Simulation summary

TeO3 (tellurium(VI) oxide) in Ama2
functional: MN12-SX
computed smallest direct gap: 3.074 eV

Li4HF3 in Pm-3m, -0.75% uniaxial strain parallel to [111]
functional: DFT-LDA
hole mass (harmonic mean over directions): 1.820 m_e
energy relative to the unstrained cell: 0.421 meV/atom
uniaxial stress, positive in tension: -1.051 GPa

HfCuSiAs in P4/nmm, +0.75% shear strain between [001] and [100]
functional: HSE06 hybrid DFT
computed band gap: 0.0 eV

Sn3Sb6Te11Se in Cm
functional: rev-vdW-DF2
remark: doubtful: the gap is so narrow that the bands may be crossed or inverted
computed smallest direct gap: 0.092 eV

CoPtIr2Ge2Si6 in Pm, -3% equibiaxial strain in (001)
functional: DFT (PBEsol)
density of states within about 0.4 eV of the Fermi level: 0.293 states/eV per atom
energy relative to the unstrained cell: 11.96 meV/atom
mean in-plane stress, positive in tension: -4.135 GPa

Co2PtPd in P4/mmm, without spin polarization
functional: DFT (PBEsol)
lattice constant a: 2.639 Å
lattice constant c: 14.27 Å
density: 14.01 g/cm³
mean distance to the nearest neighbour: 2.577 Å

LaY3Ge2Mo2O16 in C2, +1.5% equibiaxial strain in (010)
functional: HSE06 hybrid DFT
computed band gap: 3.7 eV

AgSnGe2Te4 in P2/m, -0.75% uniaxial strain parallel to [010]
functional: r2SCAN meta-GGA
lattice constant a: 7.368 Å
lattice constant b: 4.206 Å
lattice constant c: 7.399 Å
density: 6.758 g/cm³
mean distance to the nearest neighbour: 2.973 Å
shortest distance from Te to its first shell of neighbours: 2.939 Å

NbWCoCu in Pmm2, constrained to the NbWIrCu lattice
functional: MS-B86bl
density of states within about 0.2 eV of the Fermi level: 0.782 states/eV per atom
mean Fermi velocity: 3.327 10⁵ m/s

CdAuSb in P63mc
functional: DFT (PBEsol)
density: 10.33 g/cm³
mean distance to the nearest neighbour: 2.821 Å
lattice constant a: 4.472 Å
lattice constant c: 8.001 Å
mean distance from the Cd site to its 3 nearest neighbours: 2.817 Å

MnAs in Pnma
functional: DFT (PBEsol)
density of states within about 0.4 eV of the Fermi level: 0.646 states/eV per atom
spin polarisation near the Fermi level: -41.95 %
largest spin moment on one atom: 1.705 μB
experiment: MnAs (P63/mmc): ordered moment = 3.3 μB (for Mn, at 4 K, by neutron diffraction)

Sc3CoGa in P63/mmc
functional: MACE-MPA-0 (machine-learned potential)
elastic constant C44: 48.99 GPa
Poisson's ratio (Hill average): 0.268
longitudinal speed of sound in a polycrystal: 5.359 km/s
transverse speed of sound in a polycrystal: 3.017 km/s
elastic Debye temperature: 371.0 K

SrC6 in Pm-3m
functional: MS2
volume: 11 Å³ per atom

Rh7Sn in Fm-3m
functional: r2SCAN meta-GGA
computed band gap: 0.0 eV

CdHg3Zn3Te7 in R3m
functional: SevenNet-l3i5 (machine-learned potential)
elastic constant C44: 12.44 GPa
Poisson's ratio (Hill average): 0.326
longitudinal speed of sound in a polycrystal: 2.959 km/s
transverse speed of sound in a polycrystal: 1.502 km/s
elastic Debye temperature: 155.4 K

Mg6SeS2Te3 in P31m, +0.5% equibiaxial strain in (0001)
functional: HSE06 hybrid DFT
computed band gap: 2.5 eV

LaFCl2 in P63/mmc, +0.8% equibiaxial strain in (0001)
functional: HSE06+D3
energy relative to the unstrained cell: 1.359 meV/atom
mean in-plane stress, positive in tension: 1.214 GPa

Cu3AgCd2Si2S8 in C2
functional: r2SCAN meta-GGA
hole mass (harmonic mean over directions): 0.653 m_e

Ba2TaSnO6 in P4/mmm
functional: DFT (PBEsol)
formation energy: -2.6 eV per atom

C4H6N4O3Se2 in P-1, on the lattice of C4H6N4O3S2
functional: rVV10
electron effective mass: 2.05 electron masses

YCrGa5 in P4/mmm, FM spin arrangement
functional: r2SCAN meta-GGA
density of states within about 0.4 eV of the Fermi level: 0.332 states/eV per atom
spin polarisation near the Fermi level: -10.28 %
largest spin moment on one atom: 2.807 μB

Bi-IV in Cmce, +4.5% uniaxial strain along [001], other dimensions held
functional: HSE06 hybrid DFT
remark: doubtful
density of states within about 0.2 eV of the Fermi level: 0.504 states/eV per atom
energy relative to the unstrained cell: 16.01 meV/atom

SnGePb4 in Cm, uniaxial strain ∥ [010]: -3%, transverse dimensions constant
functional: r2SCAN meta-GGA
density of states within about 0.2 eV of the Fermi level: 0.191 states/eV per atom
energy relative to the unstrained cell: 6.264 meV/atom
uniaxial stress, positive in tension: -1.716 GPa

C3NH5Cl, ultrathin sheet
functional: r2SCAN meta-GGA
ionization energy: 7.1 eV

NiCoSi in P4/nmm
functional: r2SCAN meta-GGA
computed band gap: 0.0 eV

CuMoO4 in P4/nbm
functional: HSE06 hybrid DFT
magnetic moment: 0.2 μB per atom

Tl2AsBi in I-42d, -1.2% biaxial strain in the (110) plane
functional: DFT (PBEsol)
density of states within about 0.2 eV of the Fermi level: 0.169 states/eV per atom
energy relative to the unstrained cell: 1.819 meV/atom
mean in-plane stress, positive in tension: -0.703 GPa

Co6Li2CdSi3 in Cmmm
functional: PET-OMat-S (machine-learned potential)
bulk modulus: 125 GPa

NpSO5, sheet
functional: SOGGA
magnetic moment: 0.1 μB per atom

BeCd3Se2Te2 in Pmm2
functional: rSCAN
formation energy: -0.6 eV per atom

Nb2P3 in C2/m
functional: PET-OMat-S (machine-learned potential)
shear modulus (Hill average): 49.27 GPa
Young's modulus (Hill average): 126.4 GPa
Poisson's ratio (Hill average): 0.283
longitudinal speed of sound in a polycrystal: 5.627 km/s
transverse speed of sound in a polycrystal: 3.096 km/s
elastic Debye temperature: 391.9 K

Co3BSn in Pm-3m
functional: PBEsol+DMFT
largest lasting moment of a d shell in the paramagnet: 0.225 μB
largest instantaneous moment of a d shell: 1.400 μB
mass enhancement of the quasiparticles: 1.586